Within mBJ, orthorhombic In3AlP2As2 (Pmm2) is found to have a computed largest gap near EF of 1.422 eV and a computed gap between the highest occupied and lowest unoccupied levels of 1.422 eV.
InGaSe2 (Pm) was studied in PBE+D3(BJ), where its length of lattice vector a equals 6.760 Å, its unit cell dimension b equals 3.896 Å, its length of lattice vector c equals 16.36 Å, its mass density equals 5.279 g/cc, its mean NN distance equals 2.551 Å and its lattice angle β of the conventional cell equals 90.00 °.
A (10-11) slab of hexagonal lanthanum oxysulphide (d_slab = 6.2 Å) was studied in DFT-r2SCAN, where its mean NN distance equals 2.463 Å, its height difference between the highest and lowest nuclei in the film equals 4.519 Å and its shortest interatomic contact equals 2.312 Å.
Sc6VTe2 (P-62m) was studied in PET-MAD-S 1.6 (machine-learned potential), where its formation energy per atom equals -0.63 eV/atom.
Within DFT-PBE, a (110) slab of GaP (gallium monophosphide) (d_slab = 3.9 Å) is found to have a surface energy of 0.57 J/m². Experiment gives it a surface energy of 0.94 J/m² ((110) face, fracture energy, fracture experiments).
HgGeSb2Te5 (P3m1) was studied in rev-vdW-DF2, where its length of lattice vector a equals 4.333 Å and its length of lattice vector c equals 16.74 Å.
A (010) slab of monoclinic BaSeS (Cc) (d_slab = 4.9 Å) was studied in PBE+D3 (remark: doubtful: it includes the strain energy of another functional's geometry), where its surface energy equals 0.48 J/m².
A S-for-P substitution (site 3 of 6) in trigonal Ga5BP6 (P3m1) (substituted fraction x = 1/18) was studied in DFT (LDA), where its substitution energy equals 0.18 eV.
A N-for-O substitution (site 3 of 3) in orthorhombic SiO2 (silicon(IV) oxide) (Ima2) (N doping level: 4.17%) was studied in DFT-PBEsol, where its length of lattice vector a equals 9.924 Å, its unit cell dimension b equals 8.572 Å, its length of lattice vector c equals 5.116 Å, its ⟨d⟩ from the doped site to its 2 NNs equals 1.699 Å and its atomic volume change ΔΩ/Ω0 equals 0.466 %.
hexagonal FeSe (iron monoselenide) (P63mc) was studied in DFT-PBE (remark: not the ground state), where its density of states within about 0.2 eV of the Fermi energy equals 1.906 states/eV per atom, its mean Fermi velocity ⟨vF⟩ equals 1.297 10⁵ m/s, its spin polarization near the Fermi level equals -71.44 % and its maximum local spin moment equals 3.171 μ_B.
A (101) slab of tetragonal Co2B (dicobalt boride) (I4/mcm) (d_slab = 4.8 Å) was studied in DFT (LDA) (remark: doubtful: it includes the strain energy of another functional's geometry), where its surface energy equals 3.61 J/m².
A (11-20) slab of trigonal Ga2AlP2As (P3m1) (d_slab = 7.8 Å) was studied in PW91 (remark: doubtful: it includes the strain energy of another functional's geometry), where its surface energy equals 0.75 J/m².
Within DFT-PBE, the neutral Te vacancy (next to 6 Pb) in triclinic Pb5CdTe6 (P-1) (cell size N_atoms = 24) is found to have an average outward relaxation of the first-neighbor shell around the defect of -0.060 Å and a maximum host-atom displacement Δr_max of 0.150 Å.
The (10-10) surface of Li2HCl (R-3m) (6.7 Å film) was studied in DFT-PBEsol, where its surface energy equals 0.43 J/m².
Within HSE06@PBE, the (11-20) surface of Li2TaNbO6 (R-3) (5.2 Å film) (remark: doubtful: the cells may differ in a second way, such as a distortion that only some of them made, so their differences needn't come from the stated change) is found to have a computed lowest direct bandgap of 5.568 eV.
A neutral Bi antisite on the Ag site in rhombohedral AgBiS2 (silver bismuth sulphide) (R-3m) (cell size N_atoms = 28) was studied in DFT-PBE, where its average outward relaxation of the first-neighbor shell around the defect equals 0.030 Å and its maximum host-atom displacement Δr_max equals 0.095 Å.
ZrSn3Se2S6 (C2/m) was studied in DFT (LDA), where its formation energy per atom equals -0.69 eV/atom.
A sheet of monoclinic Hf2ZrSe6 (C2/m) (2-layer slab) was studied in DFT (LDA), where its ionization energy equals 5.65 eV.
Within rev-vdW-DF2, a sheet of Ge4Se3Te (Cmc21) (2 layers) is found to have a cleavage energy of 0.47 J/m².
A (010) slab of orthorhombic Ta2VC3 (Immm) (d_slab = 8.7 Å) was studied in optB88-vdW, where its density of states within about 0.2 eV of the Fermi energy equals 0.392 states/eV per atom.
The neutral In vacancy (4-fold site) in a sheet of ZnIn2S4 (zinc thioindate) (cell size N_atoms = 28) was studied in PBE+D3 (remark: doubtful), where its work function equals 6.72 eV.
Within DFT-PBE, a neutral P vacancy in B4SbP3 (P-43m) (32-atom cell) is found to have a net spin magnetic moment per cell of 0.926 μ_B and a maximum local spin moment of 0.033 μ_B.
Within DFT-PBE, a (001) slab of monoclinic MnCu5 (P2/m) (d_slab = 19.0 Å) is found to have a surface energy of 1.25 J/m².
A (110) slab of AlSb (aluminium antimonide) (d_slab = 13.1 Å) was studied in PBE+D3(BJ), where its E_vac − E_CBM equals 4.00 eV. When the (110) surface of AlSb (F-43m) is measured, the electron affinity is 3.65 eV (single crystal, (110) face, photoelectric threshold minus gap).
Within DFT-PBE, monoclinic ScAlN2 (Cm) is found to have a highest zone-center phonon frequency of the computed cell of 708.4 cm^-1.
A neutral Cu vacancy in Cu (Fm-3m) (27-atom cell, from the pure elements) was studied in DFT-PBEsol, where its E_f equals 1.16 eV. Measurements on Cu (Fm-3m) find a vacancy formation energy of 1.29 eV (monovacancy).
Within DFT-HSE06, a sheet of monoclinic Sn4S7Se (Pm) (2-layer slab) is found to have a computed band gap of 2.04 eV.
Within RPBE, a (110) slab of orthorhombic Ti3Co2NiSi3 (Amm2) (d_slab = 6.9 Å) is found to have a work function of 4.01 eV.
Within DFT (LDA), a (10-10) slab of hexagonal InGaO3 (d_slab = 8.6 Å) is found to have a mean NN distance of 1.947 Å, a height difference between the highest and lowest nuclei in the film of 7.725 Å and a shortest interatomic contact of 1.811 Å.
Within DFT-HSE06, B3 aluminum monophosphide is found to have a computed lowest direct bandgap of 4.209 eV. Experimentally, AlP (F-43m) has a smallest direct gap of 3.62 eV (experimental value from Madelung's handbook).
The (11-20) surface of TaInS2 (P-6m2) (5.0 Å film) was studied in PET-MAD-S 1.6 (machine-learned potential), where its surface energy equals 1.13 J/m².
Within DFT-PBE, a (100) slab of orthorhombic GaAl4P5 (Imm2) (d_slab = 3.9 Å) is found to have an ionization energy of 5.97 eV.